Simulation summary

r2SCAN gives Sr3Ni6As4P2 [Immm] a volume of 17.4 Å³/atom. r2SCAN predicts that Li5SbS4 [Immm] has a volume of 18.6 Å³/atom. r2SCAN predicts that NaPdHg [Imma] has a volume of 20.6 Å³/atom. r2SCAN gives TlNbWO6 [Imma] a volume of 15.5 Å³/atom. r2SCAN gives EuGa2Si2O8 [P-3] a volume of 14.2 Å³/atom. r2SCAN+rVV10 predicts that C14H18BrClN2 [P-1] has a volume of 9.5 Å³/atom. r2SCAN predicts that Ce2Al2Sn [Cmcm] has a volume of 27.1 Å³/atom. r2SCAN predicts that LiMn3S6 [C2/m] has a volume of 18.8 Å³/atom. r2SCAN+rVV10 predicts that C14H14Cl2N4O4 [P21/c] has a volume of 10.0 Å³/atom. r2SCAN+rVV10 gives K2Cu2TiTe4 [C222] a volume of 28.7 Å³/atom. r2SCAN+rVV10 predicts that Cs5TaO4Cl2 [Amm2] has a volume of 29.2 Å³/atom. r2SCAN+rVV10 gives CsGdMgS3 [Cmcm] a volume of 28.4 Å³/atom. r2SCAN+rVV10 predicts that C12H11N3O3 [P-1] has a volume of 9.6 Å³/atom. r2SCAN+rVV10 gives C6H6N2O2 [P21/c] a volume of 9.2 Å³/atom. Experimentally, it has a volume of 10.03 Å³/atom (298 K, diffraction). r2SCAN gives YSc2Zn2 [Cmcm] a volume of 21.4 Å³/atom. r2SCAN+rVV10 predicts that Rb2Ag2CaBr6 [C2/m] has a volume of 33.5 Å³/atom. r2SCAN gives Pd17In4Se4 [I4/m] a volume of 16.8 Å³/atom. r2SCAN gives Ca2MgPt4Zn3 [P-4m2] a volume of 18.7 Å³/atom. r2SCAN gives SrAu2Ga5 [Immm] a volume of 19.9 Å³/atom. r2SCAN predicts that Mg2Au3 [I4/mmm] has a volume of 17.5 Å³/atom. r2SCAN predicts that Ba3Ag2Ge2 [C2/m] has a volume of 32.1 Å³/atom. r2SCAN predicts that La2Fe2Al2C [C2/m] has a volume of 19.7 Å³/atom. r2SCAN+rVV10 predicts that CaLa2CoBi [P4/mmm] has a volume of 28.6 Å³/atom. r2SCAN predicts that PtGa5 [P21/m] has a volume of 17.5 Å³/atom. r2SCAN gives Y3CuSnSe7 [P63] a volume of 24.5 Å³/atom. r2SCAN+rVV10 gives LaTeCl [Pnma] a volume of 28.2 Å³/atom. r2SCAN predicts that Ta2NbMn3 [P4/mmm] has a volume of 14.2 Å³/atom. r2SCAN+rVV10 gives Fr2HgPoS [P21/m] a volume of 44.9 Å³/atom. r2SCAN+rVV10 gives Na4CeNp3Te8 [R-3m] a volume of 32.9 Å³/atom. r2SCAN gives Cs2Zn3NpF12 [R-3m] a volume of 17.4 Å³/atom. r2SCAN predicts that ScHf5N3 [C2/m] has a volume of 15.4 Å³/atom. r2SCAN predicts that Sr3Ni4Sn4 [Immm] has a volume of 23.7 Å³/atom.